Simulation summary

Task: estimate the r2SCAN meta-GGA result for Li2C6H2O4·2H2O (C2/m).
Answer: average volume per atom 9 A^3/atom
Measurements on it find a volume of 9.11 Å³/atom (293 K, diffraction).

Q: What does r2SCAN meta-GGA give for Sc8Co7Rh (Pm-3m)?
A: The average volume per atom is 16 A^3/atom.

Q: What does r2SCAN+rVV10 give for BaSnS (P4/nmm)?
A: The average volume per atom is 33 A^3/atom.

Task: estimate the r2SCAN+rVV10 result for ZrSnSi2Se6 (P-31c).
Answer: average volume per atom 26 A^3/atom

Task: estimate the DFT (PBEsol) result for Sc2TiNb2In (P4/mmm).
Answer: average volume per atom 20 A^3/atom

Task: estimate the r2SCAN meta-GGA result for Mo2NiP3 (P6_3/mmc).
Answer: average volume per atom 14 A^3/atom

Task: estimate the r2SCAN meta-GGA result for LiPd2Be13B2 (P-6m2).
Answer: average volume per atom 9 A^3/atom

Task: estimate the r2SCAN meta-GGA result for Pd2CuZn2Al (Pmc2_1).
Answer: average volume per atom 14 A^3/atom

Task: estimate the r2SCAN+rVV10 result for GaAl(H2S)BrCl5·H2O (P1).
Answer: average volume per atom 21 A^3/atom

Q: What does HSE06 hybrid DFT give for Y2O3 (yttrium oxide) (R-3)?
A: The average volume per atom is 15 A^3/atom.
As measured, Y2O3 (Ia-3) has a volume of 14.87 Å³/atom (diffraction).

Q: What does r2SCAN meta-GGA give for La12TiV13O42 (P1)?
A: The average volume per atom is 12 A^3/atom.

Task: estimate the r2SCAN+rVV10 result for orthorhombic palladium disulfide.
Answer: average volume per atom 19 A^3/atom
Measurements on PdS2 (Pbca) find a volume of 18.99 Å³/atom (diffraction).

Task: estimate the r2SCAN+rVV10 result for Bi4Te (P3m1).
Answer: average volume per atom 35 A^3/atom

Task: estimate the r2SCAN meta-GGA result for LiCaTiTaO6 (P-1).
Answer: average volume per atom 11 A^3/atom

Task: estimate the r2SCAN meta-GGA result for BaOs2B2 (I4/mmm).
Answer: average volume per atom 18 A^3/atom

Task: estimate the r2SCAN meta-GGA result for Lu3Sc4MgIr8 (P4/mmm).
Answer: average volume per atom 17 A^3/atom

Task: estimate the r2SCAN meta-GGA result for Hf2ZrO6 (Imma).
Answer: average volume per atom 14 A^3/atom

Task: estimate the r2SCAN+rVV10 result for BaSrErTaO6 (I-4) (no spin).
Answer: average volume per atom 14 A^3/atom

Q: What does r2SCAN+rVV10 give for CaGeSe2 (Pm)?
A: The average volume per atom is 25 A^3/atom.

Task: estimate the r2SCAN meta-GGA result for NaCa2 (P-3m1).
Answer: average volume per atom 42 A^3/atom

Q: What does r2SCAN meta-GGA give for VTcSi (P-62m)?
A: The average volume per atom is 13 A^3/atom.

Task: estimate the r2SCAN+rVV10 result for CaPbSnTe3 (Imm2).
Answer: average volume per atom 33 A^3/atom

Task: estimate the DFT (PBEsol) result for ε-titanium monoxide.
Answer: average volume per atom 10 A^3/atom
When TiO (Fm-3m) is measured, the volume is 9.89 Å³/atom (diffraction).

Q: What does r2SCAN+rVV10 give for GeAs2 (germanium diarsenide) (Pnma)?
A: The average volume per atom is 24 A^3/atom.